DFT results

- Os2Ge3 (P-4c2): HSE06 magnetic moment per atom 0.00 μ_B/atom
- delafossite CuTaN2 (R-3m): HSE06 theoretical minimum vertical gap between the valence and conduction bands 1.75 eV, theoretical band gap with SOC 1.45 eV [experimental value: band gap 1.5 eV (delafossite, powder, diffuse reflectance)]
- Rb₂S₃Si (010) (C2/m, monoclinic): r²SCAN surface energy γ 0.19 J m-2
- CuHfSi₂ (P4/nmm, tetragonal), compare: mixture: BEEF-vdW formation energy calculated with the BEEF-vdW functional -0.430 eV per atom, standard deviation σ_BEEF of the formation energy E_f 0.156 eV per atom, ensemble error estimate for the energy with respect to the mixture of competing phases 12 meV atom⁻¹, proportion of ensemble members predicting it to be more stable than the competing-phase mixture 42 %
- AlMnNi₆ (110) (Fm-3m, cubic): r²SCAN work function 4.36 eV
- Hg5TeSe4 (P3m1): r2SCAN+rVV10 compression modulus 50 GPa
- Ni5Pt2 (P4/mmm): r²SCAN average volume per atom 12.1 Å3/atom
- SiSr₂Zn₃ (Imm2, orthorhombic): r²SCAN magnetic moment per atom 0.00 μ_B/atom
- CsLa₂LiS₄ (Cmcm, orthorhombic): r2SCAN+rVV10 enthalpy of formation -2.18 eV per atom
- CsCl-type InNi: derived from ABINIT (r2SCAN) and from the RPA on formation and cohesion (on r2SCAN's orbitals) discrepancy in energy of formation between the random-phase approximation and the exchange-correlation functional 0.032 eV per atom
- Au₂In₃Li₃ (11-20) (R3m, rhombohedral): r2SCAN+rVV10 work function 3.77 eV
- AgGaHg₂S₄ (001) (I-42m, tetragonal): r²SCAN IP 5.69 eV
- HgOZr₃ (Cmcm, orthorhombic): r²SCAN shear modulus μ 69 GPa, modulus of elasticity 178 GPa
- MoPt2-type Pt₂V (Immm, orthorhombic): r²SCAN magnetic moment per atom 0.00 μ_B/atom
- Cu17In2 (R-3m): r²SCAN magnetic moment per atom 0.00 μ_B/atom
- Mo₂NaO₁₄P₄ (P1, triclinic): r2SCAN+U compression modulus 64 GPa
- B₆Mo₅ (Cmmm, orthorhombic): r²SCAN enthalpy of formation -0.46 eV per atom
- defect chalcopyrite Ga₂Te₄Zn: the RPA on the bulk modulus (on r2SCAN's orbitals) bulk modulus in the random-phase approximation 37.4 GPa [experimental value: Ga2Te4Zn (alloy, I-42m): bulk modulus 39.8 GPa (295 K, diamond-anvil X-ray diffraction to 12.1 GPa)]
- Co₆CuY₁₂ (Im-3, cubic): r²SCAN maximum on-site magnetic moment 0.91 Bohr magnetons, saturation magnetisation μ_0M_s 0.07 T, absolute value of the spin polarization at EF 1 %, energy change from FM to the most stable non-FM ordering 5 meV per magnetic atom
- BeGeN₂ (120) (Pna2₁, orthorhombic): r²SCAN IP 5.49 eV
- NbPdTi₂ (103) (P4/mmm, tetragonal): r²SCAN work function 4.04 eV
- FeSb₅Ti₁₀ (I422, tetragonal): PBEsol+DMFT at 600 K with a fixed double counting, paramagnetic PM-state E_gap (DMFT) 0.0 eV, DMFT mass enhancement 1.40, Sommerfeld coefficient γ per formula unit from DMFT 47.9 mJ/(mol K²), largest equal-time local moment ⟨m_z²⟩^(1/2) from dynamical mean-field theory (DMFT) 2.01 Bohr magnetons, largest persistent on-site moment along one axis in the paramagnetic DMFT solution 0.90 Bohr magnetons
- As₂BRb₃ (C2/c, monoclinic): HSE06 average volume per atom 35.3 Å3/atom [experimental value: volume 34.62 Å³/atom (diffraction)]
- CaCo₂Ge₂ (I4/mmm, tetragonal): r²SCAN (remark: the magnetic order is undecided) magnetic moment per atom 0.00 μ_B/atom